Calculated properties

- CsGdCdSe3 (Cmcm): LAK calculated lowest direct bandgap 2.85 eV; vs measured: band gap 2.54 eV (single crystal, (001) face)
- SmCrO3 (Pnma): optB88-vdW lattice constant a 5.558 angstrom, unit cell dimension b 7.656 angstrom, c-axis lattice parameter 5.352 angstrom; vs measured: a = 5.501, b = 7.645, c = 5.368 Å (polycrystal, 295 K, powder X-ray diffraction, on the paper's own axes)
- cesium bismuth bromide (Cs$_3$Bi$_2$Br$_9$) (P$\bar{3}$m1, #164), on the r2SCAN+rVV10 structure: evGW0 calculated band gap E$_g$ 4.28 eV; vs measured: optical gap 2.58 eV (layered vacancy-ordered triple perovskite, powder, 300 K, diffuse reflectance)
- cubic BaSnO3 (Pm-3m): HSE06 (remark: of the electrons alone, at long wavelengths) refractive index 2.02, linear birefringence 0.000; vs measured: refractive index 2.07 (single crystal, at 800 nm, melt-grown, ellipsometry)
- Bi$_3$O$_4$Cl (C2/c, #15): PBE V/N 19.9 Å3/atom; vs measured: volume 18.66 Å³/atom (293 K, diffraction)
- Sr2CuO2Br2 (I4/mmm): RPBE (remark: it relaxed far from the starting structure) lattice constant a 4.041 angstrom, c-axis lattice parameter 22.073 angstrom; vs measured: a = 3.991, c = 17.136 Å (diffraction)
- perovskite lanthanum rhodate: AM05 lattice constant a 5.771 angstrom, unit cell dimension b 7.829 angstrom, c-axis lattice parameter 5.429 angstrom; vs measured: a = 5.7, b = 7.897, c = 5.524 Å (294 K, diffraction, on the paper's own axes)
- CaAl4O7 (C2/c): rVV10 calculated lowest direct bandgap 3.73 eV
- anatase titanium dioxide (I4$_1$/amd, #141): r2SCAN+rVV10 cohesive energy per atom 6.91 eV per atom; vs measured: cohesive energy 6.5625 eV per atom (anatase, 0 K)
- Pb$_2$VO$_2$(SeO$_3$)$_2$Cl (P2$_1$, #4): LAK lattice constant a 8.481 angstrom, unit cell dimension b 5.350 angstrom, c-axis lattice parameter 10.853 angstrom, interaxial angle β 111.99 °; vs measured: a = 8.333, b = 5.317, c = 10.71 Å (single crystal, 293 K, single-crystal X-ray diffraction, on the paper's own axes)
- FeSi-type RuGe: r2SCAN+D3 lattice constant a 4.830 angstrom; vs measured: a = 4.846 Å (FeSi type, x-ray diffraction)
- cubic Laves phase GdFe$_2$: vdW-DF2 lattice constant a 7.496 angstrom; vs measured: a = 7.394 Å (MgCu2 type)
- NaCeP2Se6 (P21/c): MS2 site-resolved spin magnetic moment of Ce 1.00 Bohr magnetons
- Na$_2$SrGeS$_4$ (R3c, #161), on the r2SCAN structure: G0W0@HSE06 calculated band gap E$_g$ 4.85 eV; vs measured: band gap 3.8 eV (powder, optical absorption edge)
- CaFe2O4-type strontium indate: vdW-DF2 V/N 14.5 Å3/atom; vs measured: volume 13.10 Å³/atom (diffraction)
- chromium hexacarbonyl (CrC$_6$O$_6$) (Pnma, #62): B3LYP (remark: it relaxed far from the starting structure) lattice constant a 16.473 angstrom, unit cell dimension b 13.022 angstrom, c-axis lattice parameter 7.586 angstrom; vs measured: a = 11.769, b = 11.092, c = 6.332 Å (diffraction, on the paper's own axes)
- CsCl-type CsBr (Pm-3m): PBE0 ε$_{inf}$ 2.80; vs measured: electronic permittivity 2.78 (CsCl structure, 290 K)
- rock-salt TmAs (Fm-3m): vdW-DF3-opt2 V/N 23.0 Å3/atom; vs measured: volume 23.28 Å³/atom (diffraction)
- CsGeI3 (R3m), on the r2SCAN+rVV10 structure: G0W0@r2SCAN calculated lowest direct bandgap 1.43 eV; vs measured: band gap 1.63 eV
- C14 HfMn$_2$: r2SCANh (remark: in its own antiferromagnetic order) magnetic moment 0.00 μB/atom
- Ti$_2$GaN MAX phase: MS2 ΔH$_f$ -1.29 eV per atom
- KGaSnSe4 (I222), on the r2SCAN+rVV10 structure: DD-RSH-CAM with spin-orbit coupling calculated band gap E$_g$ 3.30 eV; vs measured: KGaSnSe4 (β, monoclinic): band gap 1.73 eV (composition K0.996Ga1.038Sn0.963Se4)
- B2 ScRh: MS2 V/N 16.5 Å3/atom; vs measured: volume 16.45 Å³/atom (diffraction)
- cubic dysprosium oxide: vdW-DF-cx V/N 14.8 Å3/atom; vs measured: volume 15.01 Å³/atom (diffraction)
- cubic perovskite thallium manganese chloride (Pm$\bar{3}$m, #221): optB86b-vdW (remark: in its own antiferromagnetic order) magnetic moment 0.00 μB/atom
- ScAu (Pm-3m): PBE+D3 ΔH$_f$ -0.83 eV per atom; vs measured: formation enthalpy -152 kJ/mol
- Cr$_5$B$_3$ (I4/mcm, #140): r2SCAN-L lattice constant a 5.422 angstrom, c-axis lattice parameter 9.915 angstrom; vs measured: a = 5.46 Å (Cr5B3 type)
- CASN (CaAlSiN$_3$) (Cc, #9): vdW-DF-cx ΔH$_f$ -1.47 eV per atom
- KZn4(BO3)3 (P2/c): LDA calculated band gap E$_g$ 2.98 eV
- zirconium trisulfide (ZrS$_3$) (P2$_1$/m, #11): optB86b-vdW (remark: without LO-TO splitting) highest-frequency Γ mode without LO–TO splitting 506 cm⁻¹; vs measured: highest zone-centre phonon 530 cm⁻¹ (ZrSe3 type, Ag mode, S-S pair stretch, Raman)
- CsBiGeS$_4$ (P2$_1$/c, #14): revTPSS lattice constant a 6.597 angstrom, unit cell dimension b 6.893 angstrom, c-axis lattice parameter 19.411 angstrom, interaxial angle β 112.05 °
- orthorhombic BaZn$_2$As$_2$, on the r2SCAN structure: PBEsol-1/2 calculated band gap E$_g$ 1.36 eV; vs measured: BaZn2As2 (tetragonal ThCr2Si2-type (beta), I4/mmm): band gap 0.23 eV (ceramic, four-probe dc conductivity)